compound & space group & theory & V/N [Å³ per atom] & lab value \\
\hline
cubic SrF2 & Fm-3m & PET-MAD-S 1.6 (machine-learned potential) & 16 & volume = 15.54 Å³/atom (diffraction) \\
Bi$_{2}$GdO$_{4}$I & P4/mmm & PBEsol & 18 & volume = 18.45 Å³/atom (diffraction) \\
NbTa$_{2}$Ge$_{6}$ & C222 & PBE & 16 & - \\
MoO$_{3}$ (molybdenum trioxide) & P4/nmm & MACE-MPA-0 (machine-learned potential) & 15 & MoO3 (Pnma): volume = 12.69 Å³/atom (diffraction) \\
monoclinic SrCaC2H4O6Cl2 & No. 8 & PBEsol & 12 & - \\
NiCoSi$_{4}$ & Pmmn & PBEsol & 13 & - \\
Li (lithium) & Fm$\bar{3}$m & PBE & 21 & volume = 21.35 Å³/atom (diffraction) \\
WCaPbBaO$_{6}$ & I$\bar{4}$ & PBEsol & 14 & - \\
Pd$_{8}$GeSi$_{7}$ & Pm & PBEsol & 15 & - \\
HfZrO$_{4}$ (HZO) & P2$_{1}$/m & PBEsol & 11 & - \\
YTaO$_{4}$ (yttrium tantalate) & P2$_{1}$/c & PBE & 13 & YTaO4 (P2/c): volume = 12.22 Å³/atom (diffraction) \\
scheelite-type RbTcO4 & I41/a & PET-OMat-S (machine-learned potential) & 20 & volume = 18.70 Å³/atom (diffraction) \\